r2SCAN run on Ga4AlN4As (#160) finished: volume = 13.1 Å³/atom
r2SCAN run on CaNi2Ge2 (#139) finished: density of states within about 0.2 eV of the Fermi level = 0.591 states/eV per atom, Drude plasma energy (mean over directions) = 5.338 eV, Drude plasma energy (in the basal plane) = 5.364 eV, Drude plasma energy (along c) = 5.287 eV, resistivity times mean free path, ρλ (mean over directions) = 9.745 10⁻¹⁶ Ω m², resistivity times mean free path, ρλ (in the basal plane) = 9.002 10⁻¹⁶ Ω m²
GAM run on RbKLi2Te2 (P4mm) (remark: without LO-TO splitting) finished: top optical phonon = 293 cm-1
r2SCAN run on BaCa2P2 (#164) finished: volume = 31.0 Å³/atom
HSE06 run on HfTiIn (#129) finished: volume = 21.4 Å³/atom
PBEsol run on BaCaPtO3 (#12) finished: bulk modulus = 111 GPa
SOGGA11 run on Sr4MgS5 (#139) finished: calculated band gap = 2.41 eV
r2SCAN run on Ni4AuAl3 (#123) finished: resistivity from phonons at 300 K (in the basal plane) = 7.228 μΩ cm, resistivity from phonons at 300 K (along c) = 9.794 μΩ cm, electron-phonon coupling constant λ = 0.252, electrons' mean free path at 300 K = 13.30 nm
HSE06 run on KLiCdTe2 (#119) finished: energy of formation = -0.98 eV/atom
r2SCAN run on Ta4SnC2As (#187) finished: density of states within about 0.2 eV of the Fermi level = 0.377 states/eV per atom
r2SCAN run on Cd2Hg2ZnSe5 (#160), ε_biax = +1.2% in the (10-10) plane (remark: doubtful: the gap is so narrow that the bands may be crossed or inverted) finished: calculated smallest direct gap = 0.061 eV
CAM-B3LYP run on CsRbAuBi (Ama2), on the lattice of CsKAuBi finished: calculated smallest direct gap = 3.802 eV
PBEsol run on CsSr2O6I (#146) finished: elastic constant C44 = 19.59 GPa, Poisson's ratio (Hill average) = 0.344, longitudinal speed of sound in a polycrystal = 4.241 km/s, transverse speed of sound in a polycrystal = 2.067 km/s, elastic Debye temperature = 264.9 K
LDA run on NaRhSe2 (#166) finished: mean electron mass = 0.24 m_e
r2SCAN run on Ga2AlN2P (#44), ε_biax = +1.6% in the (001) plane finished: volume = 13.9 Å³/atom
r2SCAN run on tantalum arsenide (TaAs) (#109), uniaxially strained by +1.5% along [001] finished: lowest optical phonon at the zone centre (negative if imaginary) = 122.8 cm⁻¹
LDA run on KAs3 (I4/mcm) finished: volume = 28.5 Å³/atom
r2SCAN+D3(BJ) run on RbCd2BO3Br2 (#155) finished: energy of formation = -1.82 eV/atom
PBEsol run on matlockite (PbFCl) (P4/nmm) finished: volume = 19.8 Å³/atom; vs experiment: volume 20.31 Å³/atom (diffraction)
HSE06 run on V2CGe (P63/mmc) (remark: doubtful: it includes the strain energy of another functional's geometry) finished: energy of formation = -0.60 eV/atom
r2SCAN run on Sr2B2S5 (#1) finished: hole mass (harmonic mean over directions) = 1.048 m_e
PET-MAD-S 1.6 (machine-learned potential) run on Sr2CaLaIr (P4/mmm) finished: elastic constant C44 = 17.16 GPa, Poisson's ratio (Hill average) = 0.279, longitudinal speed of sound in a polycrystal = 3.454 km/s, transverse speed of sound in a polycrystal = 1.912 km/s, elastic Debye temperature = 186.0 K
PBEsol+DMFT run on GdTi2Mn3 (#123) (remark: not the ground state) finished: largest lasting moment of a d shell in the paramagnet = 1.316 μB, largest instantaneous moment of a d shell = 2.338 μB, mass enhancement of the quasiparticles = 2.167
PET-MAD-S 1.6 (machine-learned potential) run on smithsonite (ZnCO3) (R-3c), -1% biaxial strain in the (11-20) plane finished: mean lattice thermal conductivity at 300 K = 5.343 W/(m K), lattice thermal conductivity across the c axis at 300 K = 5.188 W/(m K), lattice thermal conductivity along the c axis at 300 K = 5.654 W/(m K), mean lattice thermal conductivity at 300 K with a single isotope of each element = 5.424 W/(m K); vs experiment: ZnCO3 (R-3c): thermal conductivity 3.47 W/(m K) (polycrystal, 308 K, Birch-type apparatus on machined disks); unstrained ZnCO3 (smithsonite, R-3c): thermal conductivity 2.56 W/(m K) (298 K)
r2SCAN run on YRu2P2 (#139) (remark: without LO-TO splitting) finished: top optical phonon = 415 cm-1
PET-OMAD-S (machine-learned potential) run on LaBS3 (C2/m) finished: volume = 19.3 Å³/atom
AM05 run on LiAg2Sc3O6 (#12) finished: calculated band gap = 2.70 eV
r2SCAN run on cadmium pyroarsenate (Cd2As2O7) (#15) finished: volume = 13.7 Å³/atom; vs experiment: Cd2As2O7 (C2/m): volume 13.55 Å³/atom (293 K, diffraction)
LDA run on AgMg2Ga (#160) (remark: doubtful) finished: density of states within about 0.2 eV of the Fermi level = 0.320 states/eV per atom
r2SCAN run on MgZn3SeTe2S (#6) finished: hole mass (harmonic mean over directions) = 0.315 m_e
PET-MAD-S 1.6 (machine-learned potential) run on KBa2O6At (R-3) finished: volume = 17.3 Å³/atom
PBEsol+SOC run on tetragonal molybdenum dioxide, +3.6% [110]/[001] shear strain finished: calculated band gap = 0.00 eV